First-principles data

Formula; Symmetry; System; Theory; Remark; Cell volume per atom [Å³ per atom]; experiment
indium phosphide; -; at 4 gigapascals; WC; -; 24.0; InP (F-43m) at ambient pressure: volume 25.41 Å³/atom (diffraction)
D022-TiGa₃; I4/mmm; -; GGA-PBEsol; -; 15.2; volume 15.67 Å³/atom (diffraction)
Heusler HfPd₂Ga; -; -; PET-OMAD-S (machine-learned potential); -; 15.9; -
aluminum nitride; -; under biaxial strain of -2.25% in the (0001) plane; AM05; -; 10.2; unstrained AlN (P63mc): volume 10.43 Å³/atom (diffraction)
SrMg₂Sb₂; P3̄m1; under biaxial strain of -1% in the (0001) plane; GGA-PBEsol; -; 29.3; unstrained SrMg2Sb2 (P-3m1): volume 29.96 Å³/atom (diffraction)
LaIrSi₃; I4mm; -; r²SCAN; -; 18.1; volume 18.04 Å³/atom (diffraction)
TaCuNiAl; P4mm; -; SevenNet-0 (machine-learned potential); doubtful: it relaxed to a cell whose proportions differ from the given one's by over 8%; 13.9; -
FeSi-type ruthenium monosilicide; P2₁3; -; PET-OMAD-S (machine-learned potential); -; 12.9; -
LaCu₂; P6/mmm; at 10 gigapascals; GGA-PBEsol; -; 17.7; LaCu2 (P6/mmm) at ambient pressure: volume 20.76 Å³/atom (diffraction)
B3As2Sb; I-4m2; -; GGA-PBEsol; -; 15.0; -
cristobalite-like boron phosphate; -; at 4.5 gigapascals; PBE+D3(BJ); -; 9.8; BPO4 (I-4) at ambient pressure: volume 10.38 Å³/atom (diffraction)
tetra-auricupride (AuCu); -; -; r²SCAN; -; 14.5; volume 14.39 Å³/atom (diffraction)
VNb; Pm3̄m; -; GGA-PBEsol; -; 15.3; -
aluminum arsenide; -; under biaxial strain of -0.75% in the (110) plane; r2SCAN+D3(BJ); -; 22.3; unstrained AlAs (F-43m): volume 22.67 Å³/atom (diffraction)
half-Heusler HfPtGe; F-43m; +1% biaxial strain in the (110) plane; GGA-PBEsol; -; 19.2; -
HgTe; F-43m; -; GGA-PBEsol; -; 34.6; volume 33.70 Å³/atom (diffraction)